PET-OMAD-S (machine-learned potential) gives the (11-20) surface of Zn2SSe (space group P3m1) (7.9 Å film) a surface formation energy of 0.37 J m-2.
DFT (LDA) gives the (001) surface of MgTa2O6 (space group P42/mnm) (4.6 Å film) (remark: doubtful: it includes the strain energy of another functional's geometry) a surface formation energy of 3.20 J m-2.
DFT-PBE predicts that Sc substituting for Hf in anatase HfO2 (space group I41/amd) (1 in 10) has a total magnetic moment per cell of 1 Bohr magnetons and a maximum local spin moment of 0.070 Bohr magnetons.
DFT-PBE gives a (001)-oriented rutile germanium dioxide surface (space group P4₂/mnm, #136) (7.2 Å thick film) an ionization potential of 6.84 eV.
PBE+D3(BJ) predicts that a sheet of TiSnS₄ (space group C2/m, #12) (1 layer thick) has a cleavage energy E_cl of 0.39 J m-2.
DFT-PBEsol predicts that τ-Zr₂Co₂₁B₆ has an electronic density of states near the Fermi level (within about 0.4 eV) of 1.110 states/eV per atom, a spin polarization near E_F of -46.16 % and a maximum local spin moment of 1.599 Bohr magnetons.
PET-MAD-S 1.6 (machine-learned potential) gives the (010) surface of GaAl2P2As (space group Imm2) (11.8 Å film) a surface formation energy of 1.03 J m-2.
DFT-PBEsol gives the (010) surface of orthorhombic NiGe (space group Pnma) (6.9 Å film) an electronic density of states near the Fermi level (within about 0.4 eV) of 0.502 states/eV per atom.
DFT (LDA) gives Ag substituting for Au in Au (space group Fm-3m) (1 in 27) (remark: doubtful: it includes the strain energy of another functional's geometry) a substitutional energy of -0.10 eV.
r2SCAN+D4 gives Bi2Sb6Se5STe6 (space group Pm) (remark: doubtful: it includes the strain energy of another functional's geometry) a formation energy of -0.23 eV atom⁻¹.
DFT-PBEsol gives a carbon-for-nitrogen substitution (C_N) in TaNbN (space group P3m1, #156) (1 out of 9) an electronic density of states near the Fermi level (within about 0.4 eV) of 0.407 states/eV per atom.
DFT-PBEsol predicts that a sheet of sodium hydroxide (NaOH) has an E_vac − E_CBM of 1.41 eV.
DFT-PBEsol predicts that a (010)-oriented Si₂P₂S surface (space group Cmc2₁, #36) (12.5 Å thick film) has an E_vac − E_CBM of 4.38 eV.
DFT (LDA) predicts that a sheet of NbWS₄ (space group Cm, #8) (1 layer thick) (remark: doubtful: it includes the strain energy of another functional's geometry) has a formation energy of -1.07 eV atom⁻¹.
As measured, ZnF2 (P42/mnm) has a volume of 11.56 Å³/atom (diffraction). WC gives rutile zinc fluoride (space group P4₂/mnm, #136) a V/N of 11.7 Å3/atom.
DFT-PBE predicts that a (100)-oriented NaMnP surface (space group P4/nmm, #129) (7.5 Å thick film) has a net magnetic moment μ of 0.69 Bohr magnetons per atom.
DFT-PBE predicts that a (110)-oriented Sc₃Y₂N₅ surface (space group I4/mmm, #139) (4.7 Å thick film) has a nearest-neighbor distance averaged over all atoms of 2.180 Å, an extent of the slab's atomic coordinates along the surface normal of 2.393 Å and a shortest interatomic distance d_min of 2.090 Å.
PET-MAD-S 1.6 (machine-learned potential) predicts that PtPdTe₄ (space group P2₁/c, #14) (remark: without LO-TO splitting) has a highest phonon wavenumber at q = 0 (without LO–TO splitting) of 151 cm^-1.
revPBE+D3(BJ) predicts that Ca4PSbO (space group I4mm) has a V/N of 23.1 Å3/atom.
DFT (LDA) predicts that a selenium-for-sulfur substitution (Se_S) (site 4 of 4) in ordered W₀.₂₅Mo₀.₇₅S₂ (space group Pmm2, #25) (1 out of 16) has a computed widest band gap in the vicinity of the Fermi level of 0.807 eV and a computed ε(lowest unoccupied) − ε(highest occupied) of 0.807 eV.
HSE06+D3(BJ) gives a neutral nitrogen monovacancy (V_N) (next to 1 Al and 3 Sc) in ScAl₂N₃ (space group P6₃mc, #186) (48-site supercell) a computed widest band gap in the vicinity of the Fermi level of 1.374 eV, a computed ε(lowest unoccupied) − ε(highest occupied) of 0.721 eV, a total magnetic moment per cell of 1 Bohr magnetons and a maximum local spin moment of 0.074 Bohr magnetons.
DFT-PBEsol predicts that a germanium-for-antimony substitution (Ge_Sb) (next to 2 Al and 2 In) in In₂GaAlSb₄ (space group Pmm2, #25) (1 out of 16) has a length of lattice vector a of 4.445 Å, a unit-cell edge length b of 8.864 Å, a cell parameter along the c axis of 6.331 Å, an average distance from the dopant site to its 4 nearest neighbors of 2.547 Å and a relative variation of the volume per atom of -1.411 %.
DFT (LDA) predicts that a sheet of α-tin selenide (space group Pnma, #62) (2L) (remark: doubtful) has an orientationally averaged effective hole mass (harmonic average) of 0.185 mₑ.
PBE+D3(BJ) gives Sb substituting for Zn in ZnCl2 (space group P42/nmc) (1 in 8) a length of lattice vector a of 3.699 Å, a cell parameter along the c axis of 11.04 Å, an average distance from the dopant site to its 4 nearest neighbors of 2.739 Å and a relative variation of the volume per atom of 4.490 %.